DFT results

Na2In2GeSe6 (Cc, No. 9) (start: r²SCAN) was studied in GW (G₀W₀@r2SCAN), where its computed energy gap equals 3.06 eV. In the lab, it shows a band gap of 2.47 eV (monoclinic). Within HSE06 with spin-orbit coupling, PbIn2S4 (Pnma, No. 62) is found to have a computed energy gap of 2.02 eV. Within HSE06, Sn(PO4)F (C2/c, No. 15) is found to have a computed energy gap of 5.05 eV. Within HSE06, Bi4O7 (P-1, No. 2) is found to have a computed energy gap of 2.17 eV. When Bi4O7 (P-1) is measured, the band gap is 1.89 eV (optical gap quoted from earlier work).